PbSnO3 [Amm2]
functional: DFT (LDA)
theoretical Eg (direct): 2.704 eV
lab value: PbSnO3 (Fd-3m): band gap = 2.8 eV (powder, UV-vis diffuse reflectance)

HfZr2SiO8 [C2/m, No. 12]
functional: DFT-HSE06
theoretical Eg (direct): 4.118 eV

Hf2ZrS6 [R-3], +2% biaxial strain in the (0001) plane, other dimensions held
functional: GW (G0W0@PBE)
theoretical Eg (direct): 2.420 eV

W2MoO9 [Cmmm, No. 65]
functional: DFT (LDA)
theoretical Eg (direct): 0.985 eV

GeBiSb3Te7 [P3m1, No. 156]
functional: MS2
theoretical Eg (direct): 0.239 eV

tetragonal perovskite BaTiO3
functional: GW (G0W0@PBEsol)
theoretical Eg (direct): 3.939 eV
lab value: smallest direct gap = 3.05 eV (298 K, optical absorption)

In2Al2SbAs3 [Pm]
functional: optB88-vdW
theoretical Eg (direct): 0.515 eV

ordered KBr0.5I0.5 [P4/mmm, No. 123]
functional: GW (G0W0@PBE)
theoretical Eg (direct): 5.295 eV

Ga2AlAs3 [P3m1, No. 156]
functional: GLLB-SC
theoretical Eg (direct): 1.430 eV

InGaAl2P4 [Cm, No. 8], -4.5% equibiaxial strain in (001), other strain components zero
functional: SCAN
theoretical Eg (direct): 1.905 eV

WMoSSe3 [P3m1, No. 156], +3% (0001) biaxial strain
functional: DFT (LDA)
theoretical Eg (direct): 0.982 eV

fluorite HfO2
functional: DFT-HSE06
theoretical Eg (direct): 5.463 eV
lab value: HfO2 (monoclinic, P21/c): smallest direct gap = 5.61 eV (powder, 300 K, diffuse reflectance)